Simulation summary

| Crystal | Symmetry | Case | Theory | Result | experiment |
|---|---|---|---|---|---|
| YNi4P2 | P4_2/mnm, #136 | - | r²SCAN | maximum zone-center phonon frequency without the nonanalytic correction 363 cm^-1; minimum optical vibrational frequency 115 cm^-1; frequency of Y vibrating in phase with its periodic images 174.8 cm^-1 | - |
| Ag2RuF6 | C2/m | - | time-dependent r2SCAN | main EELS peak energy (TDDFT) 29.7 eV | - |
| Cu2ZnGeTe4 | I-4 | temperature: 300 | Boltzmann equation in PET-MAD, on a structure that the potential relaxed and DFT didn't | wave-like tunneling fraction of κL at 300 K from the Boltzmann transport equation with a machine learning potential 0.81 %; relative contribution of four-phonon processes to the scattering of heat-carrying modes at 300 K, from the Boltzmann transport equation with a machine-learned potential 14.6 %; phonon mean free path at 50% cumulative lattice thermal conductivity at 300 K (BTE, machine-learning potential) 145.3 nm; a-axis lattice thermal conductivity at 300 K (BTE, machine-learned potential) 10.13 W/m·K; lattice thermal conductivity along the b axis at 300 K from the Boltzmann transport equation with a machine-learning potential 10.13 W/m·K; MLIP-based BTE lattice thermal conductivity along c at 300 K 9.72 W/m·K | thermal conductivity = 3.8 W/(m K) (295 K, less the electrons' part, lattice part) |
| SmPd2Ga2 | I4/mmm | - | r²SCAN | average volume per atom 18.6 Å3/atom | volume = 18.52 Å³/atom (298 K, diffraction) |
| braunite Mn7SiO12 | - | - | r2SCAN+U | maximum on-site magnetic moment 4.21 μ_B; magnetisation μ0M 1.61 T; energy change from FM to the most stable non-FM ordering 17 meV per magnetic atom | - |
| Sr3Zn2As4 | C2/m | - | r2SCAN, for the best-conducting or the mean polarisation | photon energy for an interband contribution of 1 to the imaginary permittivity (light polarized along the best-conducting direction or polarization-averaged) 1.09 eV | - |
| Y2B3 | Cmcm | - | r²SCAN | spin polarization of the current (negative for minority spin) 0.00 %; lowest plasma frequency ωp along any direction 2.25 eV; largest plasma energy ħω_p along any direction 4.58 eV; electron mean free path–resistivity product λρ_0 20.5 10⁻¹⁶ Ω m²; best-axis resistivity scaling figure of merit ρ0 × λ 11.4 10⁻¹⁶ Ω m²; product of bulk resistivity and mean free path along the least favourable axis 43.6 10⁻¹⁶ Ω m² | - |
| CaNd3O4Se2Br | Amm2, #38 | - | r²SCAN | clamped-ion permittivity ε∞ computed with the r2SCAN functional 4.86 | - |